DFT results

crystal & space group & system & theory & remark & result & observed \\
\hline
orthorhombic Co$_3$Pd intermetallic & Pmm2 & - & PET-OMat-S (machine-learned potential) & - & cell volume per atom 12.1 Å³/atom & - \\
rhombohedral Ca$_2$Au$_3$Sb$_3$O$_8$ & R32 & - & SevenNet-l3i5 (machine-learned potential) & - & heat of formation -1.00 eV per atom & - \\
rhombohedral MoAg intermetallic & R$\bar{3}$m & - & r²SCAN & - & mean density of states in a window of roughly ±0.2 eV centred on E$_F$ 0.720 states/eV per atom; average electron speed at the Fermi level 6.269 10⁵ m/s & - \\
Sn3Ge3Si2 & Pmm2 & +1% uniaxial strain along [010] & GFN1-xTB (tight binding) & - & total energy per atom referenced to zero strain 0.569 meV atom⁻¹; longitudinal stress in uniaxial tension (+) or compression (−) 0.687 GPa & - \\
In$_2$Sb$_2$STe$_5$ & - & nanosheet, cell parameters taken from Bi$_2$Sb$_2$STe$_5$ & optB88-vdW & doubtful & electron affinity (EA) 5.26 eV & - \\
rhombohedral GeSi$_3$ & R3m & (0001)-plane biaxial strain: +3% & GGA-PBE & - & total energy per atom referenced to zero strain 22.02 meV atom⁻¹; average in-plane stress (tensile positive) 5.250 GPa & - \\
orthorhombic Si$_3$CGe$_2$ & Imm2 & (001) in-plane biaxial strain of +4.5%, no out-of-plane cell relaxation & SevenNet-l3i5 (machine-learned potential) & doubtful: it relaxed to a cell whose proportions differ from the given one's by over 8% & total energy per atom referenced to zero strain 38.96 meV atom⁻¹; average in-plane stress (tensile positive) 7.072 GPa & - \\
hexagonal zirconium trichloride (ZrCl$_3$) & P6$_3$/mcm & (0001) in-plane biaxial strain of +1.6%, no out-of-plane cell relaxation & DFT-LDA & doubtful: the k-points may have missed a band edge, or a crossing of bands & mean density of states in a window of roughly ±0.2 eV centred on E$_F$ 0.339 states/eV per atom & - \\
tetragonal barium calcium titanium oxide BaCaTiO$_4$ & I4mm & - & rigid-ion Morse (force field) & - & cell volume per atom 14.0 Å³/atom & - \\
monoclinic lead cadmium sulfide PbCd$_2$S$_3$ & Cc & under uniaxial strain of -2.4% in the [010] direction & GGA-PBEsol & - & hole effective mass m$_h$* harmonically averaged over directions 1.198 m_e; total energy per atom referenced to zero strain 0.346 meV atom⁻¹; longitudinal stress in uniaxial tension (+) or compression (−) -0.187 GPa & - \\
trigonal Sc$_2$Ge$_2$S$_5$ & P$\bar{3}$m1 & - & DFT-LDA & - & hole effective mass m$_h$* harmonically averaged over directions 0.603 m_e & - \\
SnSi4Ge5 & Imm2 & +1% biaxial strain in the (001) plane & PET-OMAD-S (machine-learned potential) & - & total energy per atom referenced to zero strain 1.501 meV atom⁻¹; average in-plane stress (tensile positive) 1.048 GPa & - \\
monoclinic Al$_2$B$_3$N$_5$ & C2 & (001)-plane biaxial strain: +3% & GLLB-SC & - & theoretical E$_g$ 5.62 eV & - \\
B2 TaRu & - & - & GGA-PBE & - & cell volume per atom 15.9 Å³/atom & volume = 16.19 Å³/atom (diffraction) \\
orthorhombic MgHfFe$_2$Pt$_2$ intermetallic & Imm2 & (001)-plane biaxial strain: +1% & GGA-PBE & - & cell volume per atom 15.9 Å³/atom & - \\
1T-platinum diselenide & - & - & DFT-LDA & - & theoretical E$_g$ 0.00 eV & PtSe2 (1T, P-3m1): band gap = 0.62 eV (film, bilayer, scanning tunneling spectroscopy) \\
orthorhombic titanium orthosilicate (TiSiO$_4$) & Cmmm & (001)-plane biaxial strain: +3% & DFT-LDA & - & maximum distance from Si to its first-shell neighbors 1.861 Å; out-of-plane strain ε$_⊥$ for the (001) orientation -1.528 % & - \\
orthorhombic tungsten molybdenum oxide WMoO$_6$ & Amm2 & (001)-plane biaxial strain: -2% & GGA-PBEsol & - & minimum optical phonon frequency ω$_{min}$ at the Γ point (imaginary modes negative) 72.26 cm^-1 & - \\
tetragonal cadmium cobalt oxide CdCoO$_2$ & P$\bar{4}$m2 & - & LAK & - & net magnetic moment μ 0.00 μB per atom & - \\
KLaSn2O6 & P4/mmm & +1.5% uniaxial strain along [001] & GGA-PBEsol & - & theoretical E$_g$ 1.36 eV & - \\
monoclinic yttrium scandium aluminum nitride YSc$_6$AlN$_8$ & C2/m & under uniaxial strain of +0.8% in the [001] direction & PET-OMAD-S (machine-learned potential) & - & total energy per atom referenced to zero strain 0.746 meV atom⁻¹; longitudinal stress in uniaxial tension (+) or compression (−) 2.626 GPa & - \\
InGaAl2P3As & Amm2 & Amm2 order with 100% unlike pairs & DFT-LDA & doubtful: it includes the strain energy of another functional's geometry & heat of formation -0.42 eV per atom & - \\
tetragonal cesium cadmium zinc bromide Cs$_6$CdZnBr$_{10}$ & I$\bar{4}$2m & - & PBE+D3 & doubtful & hole effective mass m$_h$* harmonically averaged over directions 2.725 m_e & - \\
tetragonal La$_2$AgPb intermetallic & P4/mmm & external pressure of 6 GPa & GGA-PBEsol & - & cell volume per atom 25.7 Å³/atom & - \\
trigonal tantalum titanium silicide TaTiSi & P3$_2$12 & - & GGA-PBE & - & heat of formation -0.40 eV per atom & - \\
MoReTe4 & P-6m2 & - & r²SCAN & doubtful: it includes the strain energy of another functional's geometry & heat of formation -0.05 eV per atom & - \\
trigonal titanium tantalum nitride TiTaN$_2$ & P$\bar{3}$m1 & - & GGA-PBEsol & - & heat of formation -1.40 eV per atom & - \\
hexagonal niobium tungsten sulfide NbWS$_4$ & P$\bar{6}$m2 & (0001)-plane biaxial strain: -0.5% & PBE+D3(BJ) & - & minimum optical phonon frequency ω$_{min}$ at the Γ point (imaginary modes negative) 28.42 cm^-1 & - \\
orthorhombic Fe$_4$Co$_3$Ni intermetallic & Cmmm & under uniaxial strain of +1.5% in the [010] direction & SevenNet-0 (machine-learned potential) & doubtful: it relaxed to a cell whose proportions differ from the given one's by over 8% & cell volume per atom 11.5 Å³/atom & - \\
trigonal tin hafnium sulfide Sn$_2$HfS$_6$ & P$\bar{3}$m1 & (0001)-plane biaxial strain: -1% & r²SCAN+D3(BJ) & - & average electron effective mass 0.53 m_e & - \\
tetragonal scandium gallium nitride Sc$_4$GaN$_5$ & I4/mmm & - & GGA-PBE & - & ρ 4.736 g/cm^3; avg. NN distance r$_{NN}$ 2.198 Å; a 3.171 Å; unit-cell parameter c 22.29 Å; average of the 6 shortest interatomic distances from the Ga site 2.220 Å & - \\
TaMoCo6 & P4/mmm & +1.5% biaxial strain in the (001) plane & GGA-PBE & - & cell volume per atom 11.9 Å³/atom & - \\